DFT results

[PET-MAD-S 1.6 (machine-learned potential)] hexagonal Cu₂Ba₂PAs (P6̄m2): lowest zone-center optical phonon frequency (negative if imaginary) = 72.27 cm⁻¹
[PET-MAD-S 1.6 (machine-learned potential)] triclinic AuMgF₅ (P1̄): cell volume per atom = 14 Å³/atom
[CAM-B3LYP] tetragonal CdK₂GeTe₄ (I4̄2m): theoretical direct band gap = 4.077 eV
[r2SCAN] rhombohedral Au₄B (R3̄m), -2.4% biaxial strain in the (0001) plane, other dimensions held: average nearest-neighbor distance = 2.318 angstrom, smallest first-neighbour distance of boron = 2.192 angstrom, maximum distance from B to its first-shell neighbors = 2.211 angstrom
[HSE06] rhombohedral B₇NP₃As₃ (R3m): theoretical direct band gap = 0.753 eV
[PBEsol] Li2V2Se3S (P3m1): Debye temperature (elastic) = 425.3 K
[PET-OMat-S (machine-learned potential)] orthorhombic TlZr₅ (Amm2): cell volume per atom = 23 Å³/atom
[LDA] triclinic NbBiBa₂O₆ (P1̄) (remark: doubtful: it includes the strain energy of another functional's geometry): heat of formation = -3.0 eV/atom
[PBE+U] hexagonal MnTi₂Ba₃O₉ (P6₃/mmc): heat of formation = -3.2 eV/atom
[OFR2] tetragonal La₂Sb₂O₄I₃Br (I4mm): reciprocal of the direction-averaged inverse hole effective mass = 1.301 m_e
[HSE06] rhombohedral BiTaLi₂O₆ (R3), +1.5% shear strain between [0001] and [11-20]: absorption edge at α = 10 μm⁻¹ = 3.568 eV, reflectance at 589 nm = 15.67 %, RI at 589 nm = 2.310, optical constant k at λ = 589 nm = 0.000, RI at 193 nm = 2.691, optical constant k at λ = 193 nm = 0.529
[r2SCAN] orthorhombic CrTiSb (Pnma) (remark: doubtful): theoretical band gap E_g = 0.0 eV
[r2SCAN+SOC] HfVMoGa4 (I-4m2): cell volume per atom = 16 Å³/atom
[r2SCAN] trigonal Mg₂Sn₂SSe₃ (P3m1): heat of formation = -0.8 eV/atom
[GAM] Co2Pd6Ni (Fmmm), +1.5% biaxial strain in the (001) plane: magnetization M = 0.8 μB/atom
[PBEsol] orthorhombic Sn₂Cr (Fddd): heat of formation = 0.1 eV/atom
[HSE12] tetragonal WZr₈ (I4/mmm), -1% biaxial strain in the (001) plane: theoretical band gap E_g = 0.0 eV
[evGW@r2SCAN] orthorhombic AuSbS₂ (Pnma): theoretical band gap E_g = 1.3 eV
[MACE-MPA-0 (machine-learned potential)] orthorhombic InPSTe₂ (Imm2): heat of formation = 0.0 eV/atom
[PBEsol] orthorhombic Al₂PAs (Pmn2₁), +2.4% uniaxial strain along [010], other dimensions held: lowest zone-center optical phonon frequency (negative if imaginary) = 64.02 cm⁻¹, average ε_∞ = 9.074, directionally averaged long-wavelength refractive index = 3.012
[PBEsol] trigonal cuprous hexafluoroantimonate (P3m1): heat of formation = -2.0 eV/atom
[MACE-MPA-0 (machine-learned potential)] BaIrIn2 (Cmcm), at 2 GPa: cell volume per atom = 26 Å³/atom [expt.: BaIrIn2 (Cmcm) at ambient pressure: volume = 25.71 Å³/atom (diffraction)]
[r2SCAN] Ni2Cu7Sn3 (Imm2) (remark: doubtful): c lattice constant = 7.287 angstrom
[r2SCAN] monoclinic HgCu₂GeSeTe₃ (Cm), +2.4% biaxial strain in the (001) plane: maximum distance from Hg to its first-shell neighbors = 2.878 angstrom, (001) out-of-plane strain = -3.102 %
[PBEsol] bcc Fe (Im-3m), +1% biaxial strain in the (110) plane: cell volume per atom = 11 Å³/atom [expt.: unstrained Fe (Im-3m): volume = 11.64 Å³/atom (10 K, diffraction)]
[evGW0@PBEsol] hexagonal krypton (P6₃/mmc): theoretical direct band gap = 11.88 eV [expt.: Kr (Fm-3m): band gap = 11.6 eV (exciton series limit in absorption and reflection)]
[PBEsol] Mg3La3Pt2Li (P-62m): electronic density of states near the Fermi level (within about 0.2 eV) = 0.705 states/eV per atom
[SevenNet-0 (machine-learned potential)] Mo4HfSiN2 (P-6m2): lowest zone-center optical phonon frequency (negative if imaginary) = 48.26 cm⁻¹
[HSE06] Ti5TaSb2 (P-4m2) (remark: doubtful: it includes the strain energy of another functional's geometry): heat of formation = -0.4 eV/atom
[MS1] MnP-type MoAs (Pnma), +1% biaxial strain in the (001) plane: theoretical band gap E_g = 0.0 eV
[GLLB-SC] tetragonal CdMgTe₂ (P4̄m2): electron effective mass = 0.16 m_e
[PBEsol+SOC] tetragonal CuNpPO (P4/nmm), +1.6% uniaxial strain along [001]: electronic density of states near the Fermi level (within about 0.2 eV) = 1.267 states/eV per atom, maximum local spin moment = 2.794 μB, maximum magnitude of the site-projected orbital moment = 2.339 μB